monoclinic CdIn2Se2Te2 [C2, no. 5], +1.5% uniaxial deformation along [100]
functional: PBE
calculated smallest direct gap: 0.774 eV

orthorhombic SrTiO3 [Amm2, no. 38], +1.6% uniaxial deformation along [100]
functional: PBEsol
remark: doubtful: the cell may not be fully relaxed
calculated smallest direct gap: 2.187 eV
experiment: unstrained SrTiO3 (cubic perovskite): smallest direct gap = 3.75 eV (298 K, Gamma-Gamma)

hexagonal MoWS2Se2 [P-6m2, no. 187]
functional: LDA
calculated smallest direct gap: 1.189 eV
experiment: MoWS2Se2 (alloy, P63/mmc): optical gap = 1.74 eV (nanostructure, UV-Vis absorbance)

Ga4AlAs5 [I-4]
functional: HSE06@PBE
calculated smallest direct gap: 1.541 eV
experiment: Al0.2Ga0.8As (alloy, F-43m): band gap = 1.7 eV (film, host layers of quantum well solar cell)

MgSc2C2 [P-6m2], -1% biaxial strain in the (0001) plane
functional: HSE06
calculated smallest direct gap: 0.645 eV

tetragonal MgCd2ZnS4 [I-4, no. 82]
functional: revPBE
calculated smallest direct gap: 1.879 eV

trigonal Ga2TeSe [P3m1, no. 156]
functional: PBE0@PBE
calculated smallest direct gap: 1.789 eV
experiment: GaTe0.5Se0.5 (alloy, monoclinic, C2/m): band gap = 1.8 eV (nanostructure, photoluminescence)

orthorhombic SiC [Amm2, no. 38]
functional: HSE06@PBE
calculated smallest direct gap: 1.108 eV
experiment: SiC (3C, F-43m): smallest direct gap = 6.0 eV (298 K)

Sc2Se2Te, atomically thin sheet
functional: HSE06
calculated smallest direct gap: 1.962 eV

trigonal HfTiSi2C4 [P3m1, no. 156], +3% (0001) biaxial strain
functional: B3LYP
calculated smallest direct gap: 2.490 eV

AlB3As4 [Imm2]
functional: HSE06@PBE
calculated smallest direct gap: 1.326 eV

orthorhombic SnMgO2 [Imma, no. 74]
functional: rev-vdW-DF2
calculated smallest direct gap: 2.007 eV